With r2SCAN meta-GGA, we obtain for HfWO4 (Cmmm, No. 65) (-2% [001] uniaxial strain) a volume per atom of 11.9 Å³/atom. Calculations on ScGaO3 (R3c, No. 161) with DFT (PBE) yield a volume per atom of 11.0 Å³/atom. With MACE-MPA-0 (machine-learned potential), we obtain for bcc Ag a volume per atom of 18.3 Å³/atom. Experimentally, Ag (Fm-3m) has a volume of 16.87 Å³/atom (diffraction). With vdW-DF-C09, we obtain for Pb2TiZrO6 (P4mm, No. 99) a volume per atom of 13.4 Å³/atom.